MgCdCu2O4 [R3m] was studied in PET-OMat-S (machine-learned potential), where its volume equals 13.0 Å³/atom. Within PET-OMat-S (machine-learned potential), HfW2CN2 [P3m1] (pressurized to 12 GPa) is found to have a volume of 10.5 Å³/atom. Ga4Al2P3As3 [Pm] was studied in PBEsol, where its volume equals 21.4 Å³/atom. ordered ZnSe0.5Te0.5 [P3m1] was studied in AM05, where its volume equals 26.2 Å³/atom. Within PBE, MgCd2Zn2S5 [C2/m] is found to have a volume of 18.7 Å³/atom. NaSrP [P-62m] (ε_biax = -0.5% in the (0001) plane) was studied in PBE, where its volume equals 25.5 Å³/atom. Experimentally, LaAlO3 (Pm-3m) has a volume of 11.08 Å³/atom (diffraction). Within PBEsol, LaAlO3 [I4/mcm] is found to have a volume of 10.8 Å³/atom. ordered Mg0.5Zn0.5O [P3m1] (ε_biax = +1% in the (0001) plane) was studied in rigid-ion Morse (force field), where its volume equals 11.9 Å³/atom. RuAl2 [I4/mmm] (pressurized to 12 GPa) was studied in r2SCAN, where its volume equals 13.0 Å³/atom. Within SevenNet-l3i5 (machine-learned potential), ScTiC2 [R-3m] (uniaxial [0001] strain of +2%) is found to have a volume of 11.5 Å³/atom. Within LDA, ordered Hf0.6Zr0.4N [R-3m] (uniaxial [010] strain of -3%) is found to have a volume of 11.2 Å³/atom. Sb2OSe2 [P4/nmm] was studied in PBE+D3(BJ), where its volume equals 21.9 Å³/atom.